First-principles data

Within r2SCAN, Ba(BF4)F [P21/m] is found to have a net moment of 0.0 μB/atom.

rocksalt TaN was studied in r2SCAN, where its density equals 15.24 g/cm³, its energy above competing phases equals 397 meV/atom, its cohesive energy equals 7.33 eV/atom and its states at Fermi level equals 0.37 per eV per atom. When TaN (Fm-3m) is measured, the density is 15.6 g/cm³ (δ, fcc). When TaN (hexagonal, P-62m) is measured, the cohesive energy is 7.8 eV per atom (atomization enthalpy at 298 K, thermochemical cycle).

Within r2SCAN, K2GeSi6O15 [P-1] is found to have a volume of 13 Å³/atom. Experiment gives K2GeSi6O15 (Cc) a volume of 13.29 Å³/atom (diffraction).

Within optB86b-vdW, Al2CS [P-3m1] is found to have an energy of formation of -0.7 eV/atom.

Within PBEsol, La4GeSbTe2 [P2/m] (wavelength: 633, thickness: 10) is found to have a least plasma energy over polarisations of 3.01 eV, a ratio of the second-greatest to the greatest of the three principal plasma energies of 0.99, a width of the clear window above the lowest plasmon of 0.00 eV, a reflectance at 633 nm of 35 %, a plasmonic quality −ε1/ε2 at 633 nm of 0.00 and a lightness L* of 67.

Within r2SCAN, SrCu2As2 [C2/m] is found to have an energy of formation of -0.6 eV/atom.

Within r2SCAN, CsTe2O6 [R-3m] is found to have a lattice thermal conductivity in its best direction at 300 K by the Boltzmann equation in r2SCAN of 2.60 W/(m K).

Within derived from AMSET without the carriers' screening of phonons (r2SCAN's bands fitted to HSE06's, with spin-orbit coupling), and from the phonons' Boltzmann equation (r2SCAN+rVV10), zinc-blende CdSe [F-43m] is found to have a peak figure of merit with electrons at 900 K for the lattice scaled from 300 K of 0.247.